Q: What does MACE-MPA-0 (machine-learned potential) give for Pt2Al [Pmma]?
A: The volume per atom is 15 Å³/atom.

Task: estimate the GGA-PBEsol result for Ga₄AlN₂As₃ [R3m] ((0001) plane strained biaxially by -1%).
Answer: volume per atom 17 Å³/atom

Task: estimate the GGA-PBEsol result for Ca₂MgO₃ [Immm].
Answer: volume per atom 12 Å³/atom

Task: estimate the PET-MAD-S 1.6 (machine-learned potential) result for AgCuBi [I4/mmm] (uniaxial [100] strain of +1.2%).
Answer: volume per atom 20 Å³/atom

Task: estimate the GGA-PBEsol result for Ta₄AuC₂As [P6̄m2] ((0001) plane strained biaxially by +0.8%).
Answer: volume per atom 14 Å³/atom

In experiments on C10H12Br2CuN4O2 (P-1) at ambient pressure, the volume is 10.84 Å³/atom (123 K, diffraction).
Task: estimate the PET-OMat-S+D3(BJ) (machine-learned potential) result for C10H12Br2CuN4O2 [P-1] (at 2 GPa).
Answer: volume per atom 9 Å³/atom

When unstrained TiMnO3 (R-3) is measured, the volume is 10.89 Å³/atom (diffraction).
Task: estimate the GGA-PBEsol result for TiMnO3 [R3c] (-2.4% biaxial strain in the (0001) plane).
Answer: volume per atom 10 Å³/atom

Q: What does rVV10 give for C2H6Zn [P21/c] (at 4 GPa)?
A: The volume per atom is 8 Å³/atom.

Task: estimate the HSE result for Pd₃In [Pm3̄m].
Answer: volume per atom 16 Å³/atom

Q: What does MS1 give for Cr₂GaC MAX phase [P6₃/mmc]?
A: The volume per atom is 11 Å³/atom.

Q: What does r2SCAN+D3(BJ) give for V₄ZnAlC₂ [P6̄m2] (uniaxial [11̄00] strain of +3%)?
A: The volume per atom is 12 Å³/atom.

Task: estimate the DFT-LDA result for HfS [P6₃/mmc].
Answer: volume per atom 16 Å³/atom

As measured, unstrained ScPO4 (I41/amd) has a volume of 10.50 Å³/atom (diffraction).
Task: estimate the r²SCAN result for zircon-type ScPO₄ [I4₁/amd] (uniaxial [100] strain of +0.8%).
Answer: volume per atom 11 Å³/atom

Experimentally, NpN2 (Fm-3m) has a volume of 12.57 Å³/atom (298 K, diffraction).
Q: What does rMS-RPBEl give for NpN₂ [Fm3̄m]?
A: The volume per atom is 12 Å³/atom.

Task: estimate the GGA-PBEsol result for Nb2CrMn3Co6 [C2/m].
Answer: volume per atom 12 Å³/atom

Q: What does r2SCAN+D3(BJ) give for Ga₄Se₃S [P6₃mc]?
A: The volume per atom is 24 Å³/atom.

Task: estimate the optB88-vdW result for Sn3HfSSe7 [Cm] (+1% uniaxial strain along [010]).
Answer: volume per atom 27 Å³/atom

Q: What does r2SCAN+rVV10 give for Mg₂Zn₅S₇ [R3m]?
A: The volume per atom is 20 Å³/atom.

In the lab, unstrained Mn2B (I4/mcm) shows a volume of 9.29 Å³/atom (diffraction).
Task: estimate the GGA-PBEsol result for Mn₂B [Fddd] ((100) plane strained biaxially by +3%).
Answer: volume per atom 9 Å³/atom

Task: estimate the MACE-MPA-0 (machine-learned potential) result for VCrB4 [Pmma].
Answer: volume per atom 8 Å³/atom

Task: estimate the GGA-PBEsol result for Li2Ga2O3Te [C2].
Answer: volume per atom 17 Å³/atom

Task: estimate the r²SCAN result for Ba₆MoWO₁₂ [R3̄] ((101̄0) plane strained biaxially by +1%).
Answer: volume per atom 19 Å³/atom

Task: estimate the HSE06+D3(BJ) result for CrIrTe [Cmcm] (at 4 gigapascals).
Answer: volume per atom 18 Å³/atom

Q: What does PET-MAD-S 1.6 (machine-learned potential) give for Mo3Au2 [I4/mmm]?
A: The volume per atom is 16 Å³/atom.